{"compound": "SrMg11Pt", "space_group": "C2/m", "method": "DFT (r2SCAN)", "number of electrons in occupied 5d states per Pt atom": 9.5, "platinum 5d band centre (filled states only, Fermi level at zero) [eV]": -3.22}
{"compound": "Ce2AmBi3", "space_group": "P-3m1, no. 164", "method": "r2SCAN+rVV10", "number of electrons in occupied 5d states per Ce atom": 1.9, "number of electrons in occupied 4f states per Ce atom": 1.2, "cerium 4f band centre (filled states only, Fermi level at zero) [eV]": -0.16, "number of electrons in occupied 6d states per Am atom": 1.9, "number of electrons in occupied 5f states per Am atom": 6.6, "americium 5f band centre (filled states only, Fermi level at zero) [eV]": -0.44}
{"compound": "Li3Pd4Ga2", "space_group": "P-3m1, no. 164", "method": "DFT (r2SCAN)", "resistivity × MFP, worst axis [×10⁻¹⁶ Ω m²]": 14.7}
{"compound": "Sc2Zr2BiSb", "space_group": "I4mm, no. 107", "method": "DFT (r2SCAN)", "total magnetic moment per atom [μB per atom]": 0.00}
{"compound": "AlB2-type hafnium diboride", "space_group": "P6/mmm, no. 191", "method": "DFT (r2SCAN)", "reflectance at a wavelength of 450 nm [%]": 52, "reflectance at a wavelength of 550 nm [%]": 51, "reflectance at a wavelength of 633 nm [%]": 53, "reflectance at a wavelength of 650 nm [%]": 54}
{"compound": "MgAu8", "space_group": "I4/mmm, no. 139", "method": "DFT (r2SCAN)", "number of electrons in occupied 5d states per Au atom": 9.8, "gold 5d band centre (filled states only, Fermi level at zero) [eV]": -4.50}
{"compound": "PbSe", "space_group": "I4/mmm", "method": "r2SCAN+rVV10", "average volume per atom [Å³ per atom]": 30.9, "experiment": "PbSe (Fm-3m): volume 28.71 Å³/atom (diffraction)"}
{"compound": "thallium calcium bromide", "space_group": "Cmcm, no. 63", "method": "r2SCAN+rVV10 shifted to the HSE06 gap", "n(0)": 1.97, "high-frequency dielectric constant": 3.90, "RI at 589 nm": 2.03, "double refraction at long wavelengths": 0.010, "Δn at 589 nm": 0.011, "reciprocal dispersive power": 24}
{"compound": "CsKBiO3", "space_group": "C2/c", "method": "DFT (r2SCAN)", "K NQCC (absolute value) [MHz]": 1.91, "highest K NQR frequency [MHz]": 1.03, "main component Vzz of the EFG tensor at Bi [×10²¹ V/m²]": -28.7, "electric field gradient asymmetry η at the bismuth nucleus": 0.60, "Bi NQCC (absolute value) [MHz]": 293, "highest Bi NQR frequency [MHz]": 47.4}
{"compound": "C6H6Cl5NZr", "space_group": "P21/c", "method": "r2SCAN+rVV10", "Bader volume averaged over N sites [Å3]": 12.7, "Bader volume averaged over H sites [Å3]": 5.4, "Bader volume averaged over Zr sites [Å3]": 11.8, "Bader volume averaged over C sites [Å3]": 10.9, "Bader volume averaged over Cl sites [Å3]": 31.6}
{"compound": "Cs2AgAsI6", "space_group": "Fm-3m", "method": "hybrid DFT (HSE06)", "computed energy gap [eV]": 0.78}
{"compound": "Pd4AuTe", "space_group": "Cmmm", "method": "DFT (r2SCAN)", "ε2^inter(3 eV)": 8.7, "ε2^inter(5 eV)": 6.7}